CoMn2ReO6 [P21/c] was studied in r²SCAN+U, where its ρ equals 7.03 g/cm3 and its formation energy ΔEcp relative to the most competing phases equals 35 meV/atom. Within r²SCAN, SrIr2Pt2Si4 [P42mc] is found to have a V/N of 16.5 Å^3/atom. Within GGA-PBE, rhombohedral Li2Mn13Ge5 [R3m, no. 160] is found to have a computed VBM–CBM gap of 0.00 eV. orthorhombic BaPdS2 [Cmcm, no. 63] was studied in r²SCAN, where its V/N equals 25.9 Å^3/atom. Within r²SCAN+U, NaNiRuO4 [P2/c] is found to have a magnetic moment of 0.00 μB/atom. Within r²SCANh, BeTiN2 [P3m1] is found to have a computed VBM–CBM gap of 2.16 eV. tetragonal Gd2MgPd2 [P4/mbm, no. 127] was studied in r²SCAN (remark: the magnetic order is undecided), where its maximum on-site magnetic moment equals 7.11 μ_B, its magnetization equals 1.53 T, its spin polarization ratio at the Fermi energy (absolute value) equals 28 % and its energy change from FM to the most stable non-FM ordering equals 0.0 meV per magnetic atom. Li3CrF6 [C2/m] was studied in r²SCAN+U, where its maximum on-site magnetic moment equals 2.40 μ_B, its magnetization equals 0.34 T and its energy change from FM to the most stable non-FM ordering equals 0.0 meV per magnetic atom. monoclinic LiAgCl4 [C2/m, no. 12] was studied in r²SCAN, where its enthalpy of formation equals -0.92 eV per atom. Sr2RuVO6 [Fm-3m] was studied in r²SCAN, where its magnetic moment equals 0.10 μB/atom. Within r²SCAN, HfMnPt2 [Fm-3m] is found to have an enthalpy of formation of -0.92 eV per atom. Within r²SCAN, orthorhombic Ba3AlAs3 [Cmce, no. 64] is found to have a magnetic moment of 0.00 μB/atom. cubanite (CuFe2S3) [Pnma, no. 62] was studied in r²SCAN, where its maximum on-site magnetic moment equals 3.24 μ_B, its magnetization equals 0.00 T and its energy change from FM to the most stable non-FM ordering equals -380 meV per magnetic atom. Experiment gives it an ordered moment of 3.2 μB (orthorhombic cubanite, single crystal, for Fe, neutron diffraction). Within HSE, K2BiBr6 [P21/c] is found to have a computed VBM–CBM gap of 0.00 eV. rhombohedral Cs3Au3As2 [R-3m, no. 166] was studied in mBJ, where its computed TB-mBJ bandgap equals 1.84 eV. monoclinic TlCuTiF7 [P21, no. 4] was studied in r²SCAN+U, where its V/N equals 14.0 Å^3/atom.